First-principles data

brizziite (NaSbO3), (0001) in-plane biaxial strain of +2.4% | PET-OMAD-S (machine-learned potential) | lowest ω_opt(Γ) (< 0 if imaginary) 142.1 1/cm
Mn2PtPd (space group #47) | DFT-PBE (remark: not the ground state) | net magnetic moment μ 2.22 μB per atom
Tl3GeF7 (space group #127), (001) in-plane biaxial strain of -1.6% | DFT-r2SCAN | average electron effective mass 0.51 m_0
Sc2CuO4 (space group R3m) | DFT-PBEsol | mass density 4.368 g/cm³ | mean nearest-neighbour (NN) spacing 1.994 Å | a-axis length 3.436 Å | length of lattice vector c 24.25 Å | average distance from the Cu site to its 4 nearest neighbors 1.976 Å
CrPdOSe (space group #6), uniaxial strain ε = -1.5% along [100] | PET-OMat-S (machine-learned potential) (remark: doubtful: it relaxed to a cell whose proportions differ from the given one's by over 8%) | strain-induced change in total energy 1.818 meV atom⁻¹ | tension-positive uniaxial stress -1.534 GPa
HgGeO3 (space group R32), -3% biaxial strain in the (0001) plane | WC (remark: doubtful) | average DOS within approximately ±0.2 eV of the Fermi level 0.038 states/eV per atom
GaAlP2 (space group #115), (001) in-plane biaxial strain of +1% | DFT-PBE | ε_s 11.8
Cd2SnSiO6 (space group R3), -2.4% biaxial strain in the (10-10) plane | DFT-PBEsol | average electron effective mass 0.22 m_0
Sr3MgNb2O9 (space group P-3m1), +1% uniaxial strain along [11-20] | DFT-PBE | a-axis length 5.708 Å | length of lattice vector c 6.988 Å | mass density 5.164 g/cm³ | mean nearest-neighbour (NN) spacing 2.142 Å | shortest Sr–neighbor distance in the first coordination shell 2.809 Å | longest center-to-vertex distance in the Sr coordination polyhedron 2.910 Å [expt.: unstrained Sr3MgNb2O9 (hexagonal perovskite, P-3m1): a = 5.638, c = 6.92 Å (ceramic, 298 K), density = 5.378 g/cm³ (ceramic, X-ray density)]
TaWCo3Cu (space group #160), (0001) in-plane biaxial strain of -0.5% | DFT (LDA) | a-axis length 4.663 Å | length of lattice vector c 11.28 Å | mass density 14.19 g/cm³ | mean nearest-neighbour (NN) spacing 2.433 Å | shortest Cu–neighbor distance in the first coordination shell 2.307 Å | longest center-to-vertex distance in the Cu coordination polyhedron 2.316 Å
ZrHf3O8 (space group #65), applied [001]–[100] shear of +5.4% | DFT-PBEsol | calculated energy gap 3.54 eV
RbLaS2 (space group #166), (10-10) in-plane biaxial strain of +1.2% | HSE06@PBE | calculated energy gap 3.51 eV [expt.: RbLaS2 (R-3m): band gap = 3.84 eV (doped, band edge in photoluminescence excitation)]